Computed values

diantimony trisulfide (P2₁/m, No. 11) by MACE-MPA-0 (machine-learned potential) -> bulk elastic modulus 20 GPa [experiment: Sb2S3 (Pnma): bulk modulus 27.2 GPa (300 K, synchrotron powder XRD)]
LiNbPt₂ (P4/mmm, No. 123) by PET-OMAD-S (machine-learned potential) -> bulk elastic modulus 126 GPa
Rb3K2LiBi2 (R-3m) by DFT-r2SCAN -> bulk elastic modulus 12 GPa
SiSn (I-4) by GFN1-xTB (tight binding) -> bulk elastic modulus 66 GPa
Cu2MnTiS4 (Fmm2), on the lattice of Cu2MnZrS4 by DFT-PBEsol -> bulk elastic modulus 66 GPa
Lu4FeZn3 (P4/mmm), on the lattice of Sc4FeZn3 by DFT-PBEsol -> bulk elastic modulus 129 GPa
CaP2GeO6 (R-3) by DFT-r2SCAN (remark: doubtful: the cell's symmetry or starting geometry may have kept it from a lower structure) -> bulk elastic modulus 68 GPa
CuAl₃As₂S₂ (P4̄m2, No. 115) by DFT-r2SCAN -> bulk elastic modulus 82 GPa
CaCdOS (P6₃mc, No. 186) by MACE-MPA-0 (machine-learned potential) -> bulk elastic modulus 68 GPa
Na₂MgSnS₄ (I4̄2m, No. 121) by DFT-r2SCAN -> bulk elastic modulus 32 GPa
SbAlBP₃ (Imm2, No. 44) by MACE-MPA-0 (machine-learned potential) (remark: doubtful: it relaxed to a cell whose proportions differ from the given one's by over 8%) -> bulk elastic modulus 47 GPa
V₂Ru (P3̄m1, No. 164) by SevenNet-l3i5 (machine-learned potential) -> bulk elastic modulus 216 GPa